Calculated properties

U3O8 (Cmmm) by r²SCAN+U => volume 15.4 Å³ per atom; vs experiment: U3O8 (C222): volume 15.08 Å³/atom (diffraction)